Computed values

C3Si5Ge8 in R3m by PBEsol => bulk modulus 95 GPa
TiTa₄Mo in C2/m by PET-OMat-S (machine-learned potential) => bulk modulus 178 GPa
CsNa₂Au₃Bi₂ in R3̄m by optPBE-vdW (remark: doubtful: it relaxed to a cell whose proportions differ from the given one's by over 8%) => bulk modulus 19 GPa
θ-TaN in P6̄m2 by r²SCAN => bulk modulus 361 GPa [experimental value: bulk modulus 369 GPa (powder, synchrotron XRD in a diamond anvil cell to 41 GPa)]
MgTaCu₂ in Fm3̄m by LDA => bulk modulus 159 GPa
Zr₃SnSe₈ in R3̄m by rVV10 => bulk modulus 33 GPa
HfZr₂VN₄ in P6̄m2 by PET-MAD-S 1.6 (machine-learned potential) => bulk modulus 245 GPa
MoCu₆Al in P4/mmm by PET-OMat-S (machine-learned potential) => bulk modulus 144 GPa